perovskite KCoF3 (Pm-3m, No. 221); BLYP; average volume per atom: 14.3 Å³/atom [expt.: volume = 13.49 Å³/atom (diffraction)]
perovskite LaScO3; RPBE; formation energy from the elements: -3.33 eV atom⁻¹
C14 ScMn2 (P63/mmc, No. 194); r2SCAN+rVV10; average volume per atom: 16.5 Å³/atom
BaCuB2O5 (C2, No. 5); BLYP; m_spin(Cu): 0.59 Bohr magnetons
Ca4LaO(BO3)3 (Cm); DFT (PBEsol); a: 8.109 Å; unit-cell parameter b: 15.974 Å; unit-cell parameter c: 3.610 Å; β: 101.38 deg [expt.: a = 8.168, b = 16.081, c = 3.63 Å (X-ray diffraction, on the paper's own axes)]
NaCl-type CaSe; optB86b-vdW (remark: without LO-TO splitting); top zone-centre optical mode: 183 cm⁻¹ [expt.: highest zone-centre phonon = 168 cm⁻¹ (single crystal, infrared reflection)]
Th2Se5 (Pbcn, No. 60); rVV10; formation energy from the elements: -1.54 eV atom⁻¹
ferroelectric LiNbO3; DFT (PBE); second-order elastic constant C33: 213 GPa; second-order elastic constant C44: 45.4 GPa; second-order elastic constant C66: 62.2 GPa [expt.: C33 = 231 GPa (trigonal ferroelectric, point group 3m, single crystal, 298 K, impedance spectroscopy resonance), C44 = 60 GPa (single crystal, constant field), C66 = 75 GPa (single crystal, from (c11-c12)/2)]
ZnAl2O4 spinel (Fd-3m, No. 227); r2SCAN+D4; a: 8.058 Å [expt.: a = 8.091 Å (diffraction)]
HgCdSBr (Cmmm, No. 65); OFR2; formation energy from the elements: -0.30 eV atom⁻¹
EuSe2 (I4/mcm); r2SCAN+D3; a: 6.338 Å; unit-cell parameter c: 7.623 Å [expt.: a = 6.396, c = 7.859 Å (tetragonal, single crystal, 273 K, single-crystal X-ray diffraction)]
FePS3 (C2/m, No. 12); HSEsol (remark: in its own antiferromagnetic order); net spin moment: 0.00 μB per atom